Sn2Si (Imma), +0.5% strain applied along the [010] axis by r2SCAN => d_max from Sn to its first coordination shell 2.787 Å, mean strain normal to the load axis -0.118 %
BN, 2D sheet, biaxial strain ε∥ = +2% by rev-vdW-DF2 => IP 6.05 eV
NbSnC2 (R3m) by PBEsol => average volume per atom 15.0 Å³/atom
In3GaSe3S, 2D sheet, biaxial strain ε∥ = +0.75% by HSE06@PBE => computed band gap Eg 2.33 eV
Zr4PtZn (C2/m), +3% strain applied along the [100] axis by WC => mean density of states in a window of roughly ±0.2 eV centred on EF 0.711 states/eV per atom
Ba3ZrTi2O9 (Pmm2), biaxial ε∥ = +2.4%, (001) plane by PBE => average electron effective mass 0.80 m0
ordered Ge0.75Si0.25 (P63mc), biaxial ε∥ = -1.6%, (0001) plane by Tersoff (force field) => average volume per atom 21.4 Å³/atom
Si3P4 (P63/m), at 3 GPa by PBE => computed band gap Eg 0.00 eV
IrAgCu (P3m1), in the unit cell of CoAgCu by RPBE (remark: doubtful) => mean Fermi velocity ⟨vF⟩ 4.169 10⁵ m/s
Pr2CdTiO6 (Fm-3m) by PET-OMat-S (machine-learned potential) => average volume per atom 13.6 Å³/atom
Si2C3 (I-4m2), +2.4% axial strain along [001] at fixed cross-section by LAK => hole conductivity effective mass (directional harmonic mean) 0.524 m0, strain-induced change in total energy 8.462 meV per atom, uniaxial stress (tension positive) 12.16 GPa
Sr3ZrTi2O9 (P-3m1), biaxial ε∥ = +1.5%, (11-20) plane by PET-OMAD-S (machine-learned potential) => strain-induced change in total energy 5.423 meV per atom, mean in-plane stress σ∥ (positive = tensile) 4.523 GPa
GaTaC2 (P63mc) by PET-OMAD-S (machine-learned potential) => ΔHf 0.32 eV atom⁻¹
WTiMo2S8 (P-6m2) by GFN1-xTB (tight binding) (remark: doubtful: it relaxed to a cell whose proportions differ from the given one's by over 8%) => computed minimum direct energy gap 0.492 eV
Hf8C5 (R-3m), biaxial ε∥ = -2%, (0001) plane by rev-vdW-DF2 => mean density of states in a window of roughly ±0.4 eV centred on EF 0.395 states/eV per atom
GaBP2 (P-4m2) by GW (G0W0@PBE) => computed band gap Eg 1.13 eV
B1-MoN (Fm-3m) by SevenNet-l3i5 (machine-learned potential) => average volume per atom 10.3 Å³/atom; vs expt.: MoN (P63mc): volume 10.01 Å³/atom (diffraction)
TaNb2VC2 (Cm), +2.4% strain applied along the [100] axis by r2SCAN => average volume per atom 13.4 Å³/atom
BiAlO3 (R3m), biaxial ε∥ = -3%, (0001) plane by PW91 => hole conductivity effective mass (directional harmonic mean) 1.446 m0
Rb5AgSe3 (P-62m) by PBE => a 9.288 Å, length of lattice vector c 5.129 Å, density 3.345 g cm⁻³, mean NN distance 3.101 Å
rorisite (CaFCl) (P4/nmm), +3.6% (100) biaxial strain, out-of-plane dimension fixed by PBE => computed minimum direct energy gap 5.642 eV
ZrTi4N5 (R-3m) by MACE-MPA-0 (machine-learned potential) => lowest q = 0 optical phonon frequency ν_opt (minus sign if imaginary) 111.5 cm-1
Ag2ZnNiF7 (Imma) by PBE+U => maximum atom-resolved spin moment 1.840 μB
ScInGa2O6 (P-3m1), +3% shear strain between [0001] and [1-100] by PBE => mean NN distance 2.002 Å, shortest bond length from O to its first coordination sphere 1.933 Å, d_max from O to its first coordination shell 2.236 Å